Cu2GaAlO4 (P-3m1)
functional: r²SCAN
volume: 10.4 Å^3/atom

Fe2Co3Ni3 (P4mm)
functional: GGA-PBEsol
volume: 10.6 Å^3/atom

Ca3SiSe (Imma)
functional: PET-OMAD-S+D3(BJ) (machine-learned potential)
volume: 28.7 Å^3/atom

calcium osmium hydride Ca2OsH6 (Fm-3m), (110) plane strained biaxially by -1%
functional: MACE-MPA-0 (machine-learned potential)
volume: 10.5 Å^3/atom

body-centered cubic Ni
functional: r²SCAN
volume: 10.6 Å^3/atom
observed: Ni (Fm-3m): volume 10.94 Å³/atom (293 K, diffraction)

Ti3Mo3C2P4 (P-3m1)
functional: GGA-PBEsol
volume: 13.0 Å^3/atom

tungsten molybdenum nitride WMo2N3 (P63/mmc), (0001) plane strained biaxially by -2.4%
functional: GGA-PBEsol
volume: 9.5 Å^3/atom

2H-TaS2 (P63/mmc)
functional: DFT-LDA
volume: 17.9 Å^3/atom
observed: volume 19.18 Å³/atom (diffraction)

BiSe3 (R3m)
functional: GGA-PBEsol
volume: 24.7 Å^3/atom

ordered Hf0.25Ti0.75O2 (C222)
functional: SevenNet-0+D3(BJ) (machine-learned potential)
volume: 12.2 Å^3/atom

TiCrO2 (P-3m1)
functional: GGA-PBE
remark: doubtful
volume: 10.3 Å^3/atom

Li-Pd-Ga compound LiPdGa2 (Fm-3m), (001) plane strained biaxially by +1.6%
functional: AM05
volume: 14.3 Å^3/atom
observed: unstrained LiPdGa2 (Fm-3m): volume 13.87 Å³/atom (diffraction)